Calculated properties

Formula, Symmetry, System, Theory, Remark, Result, observed
"Cu4 supported on trimethylsilylated α-cristobalite SiO2(101) with OSiMe3 and OH surface densities of 2.4 and 2.4 nm⁻², respectively", -, "lowest-lying isomer found, unreacted with the support", HSE06+D3(BJ)//r²SCAN+rVV10, the same calculation in r2SCAN+rVV10 missed its lab check; an atom lies within the surface; may include a change of the surface itself; includes the cost of raising sunken adatoms to the surface, binding energy per atom against isolated adatoms (positive if bound) 1.32 eV, -
oxygen vacancy in amorphous In–Ga–Zn–O (In:Ga:Zn = 1:3:2), -, mean value over samples, r²SCAN, a learned potential made the glass; not checked against measurements, long-range migration barrier from the deepest site (charge +2) 1.53 eV, -
bare Co(0001), -, "reaction MoO2Cl* → MoO2* + Cl* (further dissociation; following MoO2Cl2 → MoO2Cl* + Cl*; the grafted Mo is bonded to four Co of the surface), 0.84 nm² cell", r²SCAN+rVV10, -, Mo-Cl distance at the transition state (a bond that the reaction breaks) 2.94 Å; lower bound on the transition state's imaginary frequency 88 cm-1, -
Ca/Nb co-doped rocksalt GaN with 4.17% Ca and 2.08% Nb on the cation sites, -, "cell and ions relaxed to zero stress, single Ga45Ca2NbN48 SQS cell", r²SCAN+rVV10, not checked against measurements, lattice constant a 4.247 Å, -
gas-phase reaction SiH2(CH3)2 → Si(CH3)2 + H2, -, -, r²SCAN+rVV10//PBE0-D3(BJ), not checked against measurements, reaction enthalpy at 298 K 246.7 kJ/mol, -
electron-impact ion-pair formation from gas-phase PO2H giving P(O)H⁺ and O⁻, -, -, r²SCAN-D4//ωB97X-D3(BJ), not checked against measurements, thermochemical threshold energy at 0 K 14.61 eV, -
the reaction H2* → 2 H* on Si-terminated CoSi2(111) precovered with 8.1 Cl per nm², -, 1.12 nm² cell, rev-vdW-DF2, the surface itself rearranges; DFT didn't follow the whole path, H-H distance in the transition state (breaking bond) 0.77 Å; magnitude of the transition state's imaginary frequency (rigid slab) 247 cm-1; net Bader charge on the adsorbate in the transition state -0.01 e; zero-point correction to the forward barrier 0.05 eV, -
low-density amorphous InGaZnO4 (4.75 g/cm³), -, "Ga atom (bonded to 4 O; 3.58 Å from the defect) at an O vacancy (charge +2; the missing O was bonded to 2 In and 1 Zn; nearest metals In at 2.5 Å, Zn at 2.6 Å, In at 2.7 Å, Ga at 3.3 Å and Ga at 3.6 Å)", r²SCAN, "not checked against measurements; a learned potential made the glass; the structure isn't a minimum in HSE06; includes a lasting rearrangement of the glass; without the cell's charged background, about 0.2 eV higher per unit of positive charge; with the core hole its sign may differ", initial-state Ga 1s binding-energy shift (relative to its element's mean in the defect-free film) 0.25 eV; initial-state Ga 1s binding-energy shift (relative to the same atom without the defect) 0.22 eV, -
reaction Ti(Cp)* → Ti* + (Cp)* on Si-terminated C54-TiSi2(111), -, -, rev-vdW-DF2, this method puts whole depositions too far uphill; the surface itself rearranges, reaction energy (each species adsorbed separately) 1.96 eV, -
isolated neutral Hf–Au atom pair, -, "for the lowest state found, signed by the polarity of the gold end", scalar-relativistic r²SCAN, -, dipole moment (1.6 Å apart) -2.24 D; dipole moment (1.8 Å apart) 0.92 D; dipole moment (2 Å apart) 0.58 D; dipole moment (2.2 Å apart) 0.17 D, -
gaseous Pd(O2CH)⁻, -, "singlet, rearranged, anion of: (formato)palladium", ωB97M-V//ωB97X-D3(BJ), -, electronic energy of the triplet relative to the singlet 0.63 eV, -
ZrO2, P42/nmc, Na on Zr's site, DD-RSH-CAM, -, "distance from the Na atom to its nearest neighbour, O (charge +3) 2.19 Å; displacement of the Na atom from the lattice site (charge +3) 0.31 Å; distance from the Na atom to its nearest neighbour, O (charge +2) 2.20 Å; displacement of the Na atom from the lattice site (charge +2) 0.38 Å; distance from the Na atom to its nearest neighbour, O (charge -1) 2.25 Å; displacement of the Na atom from the lattice site (charge -1) 0.09 Å", -
wurtzite ZnO with Na on 4.17% of the cation sites and Y on 4.17% of the cation sites, -, "stress-free, one quasi-random Zn44Na2Y2O48 cell", r²SCAN+rVV10, not checked against measurements, electromechanical coupling kt² 12.7 %, -
freestanding (101)-oriented rutile SnO2 (P42/mnm) film 6 cation layers thick, -, "under +2% biaxial strain, clean surfaces", one-shot HSE06 on r²SCAN+rVV10 orbitals and geometries, not checked against measurements; a one-shot gap may be too wide; the k-mesh can miss a band edge, electron affinity (mean of both faces) 6.18 eV; calculated band gap (counting any surface states) 2.1 eV, -
clean Mo(110), -, "reaction MoO2Cl2 → MoO2Cl2* (between the inhibitors) at a full inhibitor layer of ethanol (bound by EtOH → C2H5O* + ½ H2; 5.9 per nm²), A = 1.54 nm² per cell", optB88-vdW//r²SCAN+rVV10, "not checked against measurements; the inhibitors move aside, over an unknown barrier; the top may be a constrained point on the way into the layer", transition-state energy (relative to the separated reactants) -0.87 eV, -
initially bare (110)-oriented InP after a surface uptake of 6.1 × 10¹⁴ HCl/cm², -, surface area of 1.47 nm² per cell, r²SCAN+rVV10, "a rebuilt layer, which a real surface needn't reach; from a provisional projection", mean ICOHP of the intact back bonds to In before the modification (lifted surface P bonded to 2 H of the added atoms) -5.07 eV; mean ICOHP of the intact back bonds to In after the modification (lifted surface P bonded to 2 H of the added atoms) -4.07 eV, -
cubic AlIr, Pm-3m, "free-standing (111) slab, 0.43 nm thick,, thickness 5 atomic layers, two Al-terminated surfaces, T = 300 K, I ∥ [1-21]", r²SCAN, not checked against measurements, ballistic conductance per width (Fermi level shifted by -0.2 eV) 5.10 G₀/nm; ballistic conductance per width (Fermi level shifted by -0.1 eV) 4.80 G₀/nm; ballistic conductance per width (Fermi level shifted by +0.1 eV) 3.17 G₀/nm; ballistic conductance per width (Fermi level shifted by +0.2 eV) 2.93 G₀/nm, -
amorphous Al2O3 with 7.2 F atoms/nm², -, "surface Al atom (bonded to 3 O, and to F of the adsorbate; 2.8 Å below the adsorbate-free surface's top heavy atom) beside reacted XeF2 (split into Xe (with no bond to the surface) and 2 × F (on Al)), adsorbate coverage of 0.90 per nm²", PBEsol ΔSCF on r²SCAN+rVV10 geometries, "its lab check passed, but had no case like this; one small patch, and a learned potential made the glass; the surface is metastable, as it has a lower form; its calibration, in a metal, may not carry over; other products may be lower", "core-level Al 2p3/2 binding energy (from the vacuum level of the adsorbate-free surface, calibrated to one measured line) 81.91 eV", -
gas-phase dissociation RuMeCl → RuMe + Cl, -, -, ωB97M-V//ωB97X-D3(BJ), not checked against measurements; a ground state's spin is unsure, bond dissociation energy at 0 K 3.66 eV, -
Mn at the (10-13)[1-210] symmetric tilt grain boundary in hcp Ru, -, "substituting for Ru, 2.25 solute atoms per nm²", LDA + Landauer transport, the same calculation in r2SCAN missed its lab check on pure metals' clean boundaries; the functionals differ widely on the added resistance; what a magnetic solute adds depends strongly on the functional; may not be converged, specific resistance of one spin channel alone (spin up) 0.666 fΩ m²; specific resistance of one spin channel alone (spin down) 0.725 fΩ m², -
Ti6Ge5, Ibam, axes c < a < b, r²SCAN, -, lattice constant a 7.931 Å; lattice constant b 16.877 Å; lattice constant c 5.213 Å, "a = 7.954, b = 16.915, c = 5.233 Å (diffraction, on the paper's own axes)"
the aqueous cleavage of the Si-N bond of Si(CH3)(NH2)2-NHSiH3 (a cluster model of SiCN) by HF2⁻, -, "3 further explicit waters, etchant at 1 mol/L, associative path", LC-ωPBE-D3(BJ)/SMD//B3LYP-D4, this method missed its lab check, "Gibbs energy of the reactant complex relative to the separated reactants (25 °C) 18.1 kJ/mol; Gibbs energy of the first transition state relative to the separated reactants (Si-F forms, 25 °C) 37.3 kJ/mol; Gibbs energy of the first intermediate relative to the separated reactants (adduct, 25 °C) -21.4 kJ/mol; Gibbs energy of the second intermediate relative to the separated reactants (adduct, 25 °C) 52.6 kJ/mol; Gibbs energy of the third intermediate relative to the separated reactants (adduct, 25 °C) 12.0 kJ/mol; Gibbs energy of the fourth transition state relative to the separated reactants (Si-N breaks, 25 °C) 24.0 kJ/mol", -
trigonal Ta2N, P-31m, "Ru diffusion by exchange with a vacancy, Ta-site substitutional–vacancy pair, vacancy also on the Ta site", r²SCAN, -, Bader charge of Ru (in the lowest state) -0.23 e; magnetic moment of Ru (in the lowest state) 0.0 μB; relaxation volume (in the lowest state) -6.6 Å³; shortest Ru-N distance (in the lowest state) 2.08 Å, -
amorphous HfO2 with 6.7 OH/nm², -, "full inhibitor layer of 1,2-ethanedithiol (bound by ethanedithiol + OH* → C2H5S2* + H2O), inhibitor coverage 3.3 nm⁻² (molecules), 1.19 nm² cell", ωB97M-V//r²SCAN+rVV10, r2SCAN+rVV10 missed its lab check on layers' densities and losses; one patch of a glass that a learned potential made; the full layer is unfavourable at 200 °C and 100 Pa, mean reaction energy per molecule -0.17 eV; reaction energy of putting back the most weakly held molecule 0.21 eV, -